Simulation summary

At the PBEsol level, BaSrAu₄Ag₂Zn₄ (C2/m) (remark: without LO-TO splitting) shows a highest optical phonon frequency at Γ of 183 1/cm.
According to PET-OMat-S (machine-learned potential), Sc₄AsP₂Te (Cmmm) has a formation enthalpy of -1.36 eV/atom.
At the LDA level, CdGe₂ZnO₄ (Pm) (remark: doubtful: it relaxed to a cell whose proportions differ from the given one's by over 8%) shows a directionally averaged hole effective mass (harmonic mean) of 1.004 m_e and a highest Γ-point phonon frequency of the simulation cell of 662.5 1/cm.
At the PET-OMat-S (machine-learned potential) level, ScMgAu2 (P4/mmm) shows a bulk modulus B of 85 GPa.
At the PBEsol level, ZnZrO3 (Pnma) (remark: without LO-TO splitting) shows a highest optical phonon frequency at Γ of 717 1/cm.
At the r2SCAN level, MgPt₂In (I4/mmm) (under biaxial strain of +3% in the (001) plane, other dimensions fixed) (remark: without LO-TO splitting) shows a highest optical phonon frequency at Γ of 254 1/cm.
According to PBEsol, Cs₂TaOBr₄Cl (I4mm) has a highest Γ-point phonon frequency of the simulation cell of 909.6 1/cm and a ΔH_mix relative to Cs₂TaOCl₅ (I4mm) and Cs₂TaOBr₅ (I4mm) of 6.954 meV atom⁻¹.
According to r2SCAN-L, NaGeSb (P63mc) has a formation enthalpy of -0.26 eV/atom.
According to PBEsol, MgScSn₂ (P4/mmm) has a bulk modulus B of 64 GPa.
At the PET-OMat-S (machine-learned potential) level, MgNb2Si2 (P4/mbm) (remark: without LO-TO splitting) shows a highest optical phonon frequency at Γ of 442 1/cm.
At the LDA level, Ga2Al5As2Sb5 (R3m) shows a formation enthalpy of -0.19 eV/atom.
According to N12, Cd2Sn2S3Se (Cm) has a mean atomic volume of 24.7 Å^3/atom.
According to HISS, TaRu₃ (P6₃/mmc) has a calculated band-gap energy of 0.00 eV.
At the LDA level, Pt₃SSe₂Te₃ (P3m1) (ε_[11̄00] = +3%, uniaxial) shows a calculated band-gap energy of 0.00 eV.
Experiment gives As (Cmce) a = 3.64, b = 11.09, c = 4.46 Å (orthorhombic black-phosphorus type, X-ray diffraction, on the paper's own axes) and a density of 5.577 g/cm³ (arsenolamprite, calculated from X-ray cell). At the r2SCAN+D3(BJ) level, As (Cmce) shows a cell parameter a of 3.647 angstrom, a lattice parameter b of 11.09 angstrom, a unit-cell edge length c of 4.625 angstrom, a D_calc of 5.319 g/cm³, a mean nearest-neighbour distance of 2.469 angstrom and an average distance from As to its 3 nearest neighbors of 2.470 angstrom.
At the N12 level, AuPd₂Sn (P4/mmm) (remark: doubtful: it relaxed to a cell whose proportions differ from the given one's by over 8%; without LO-TO splitting) shows a highest optical phonon frequency at Γ of 170 1/cm.